TaNb2C3 (#164), lattice fixed to that of TaNb2N3 by LDA (VWN) → theoretical Eg 0.0 eV
TaNb2CN2 (#156) by MACE-MPA-0 (machine-learned potential) → ΔHf -0.8 eV atom⁻¹
KAgAlF5 (#47), shear strain of +3.38% between the [001] and [100] directions by PBEsol (remark: doubtful) → hole effective mass (harmonic mean over directions) 4.955 mₑ
Sc2FeBiO6 (#146) by SevenNet-0 (machine-learned potential) → G_VRH 54.74 GPa, isotropic Young's modulus in the Voigt–Reuss–Hill (VRH) scheme 145.8 GPa, elastic tensor component C11 233.0 GPa, elastic tensor component C12 125.1 GPa, elastic tensor component C13 102.2 GPa, elastic tensor component C33 188.1 GPa
RuO2 (#141) by LAK (remark: doubtful: it includes the strain energy of another functional's geometry) → structural energy difference relative to the Pa-3 form 118.5 meV per atom
CdTaVO6 (#2), P-1 chemical order, 67% hetero-pairs by HSEsol → theoretical Eg 3.7 eV
Na6PbWO8 (P2) by PBEsol (remark: doubtful) → hole effective mass (harmonic mean over directions) 2.389 mₑ
MoReTe4, isolated sheet by PBEsol → electronic density of states near the Fermi level (within about 0.2 eV) 0.364 states/eV per atom
NiHf2 (#225) by PBEsol → V/N 19 Å^3/atom; vs lab value: NiHf2 (I4/mcm): volume = 17.95 Å³/atom (diffraction)
Ga4NPAs2 (I-4) by PBEsol → ΔHf -0.3 eV atom⁻¹
GePb3C6 (#8) by PET-MAD-S 1.6 (machine-learned potential) → lowest q = 0 optical phonon frequency ν_opt (minus sign if imaginary) 16.42 cm-1
Ta2Nb3C2N3 (Amm2), +3.6% biaxial strain in the (001) plane, other dimensions held by MACE-MPA-0 (machine-learned potential) → energy difference ΔE with respect to the unstrained lattice 66.15 meV per atom, direction-averaged in-plane stress σip (positive for tension) 23.91 GPa
ordered AlP0.5As0.5 (#160), at 1.5 GPa by revPBE+D3(BJ) → V/N 21 Å^3/atom
Ir6AgNi (P-6m2) by MACE-MPA-0 (machine-learned potential) (remark: without LO-TO splitting) → highest-frequency Γ mode without LO–TO splitting 205 cm-1
Sr2TiSnO6 (#87), uniaxial [110] strain of +3% by PBE → V/N 13 Å^3/atom
ordered GeSe0.5Te0.5 (#8), Cm chemical order, 56% hetero-pairs by PET-OMat-S (machine-learned potential) → V/N 26 Å^3/atom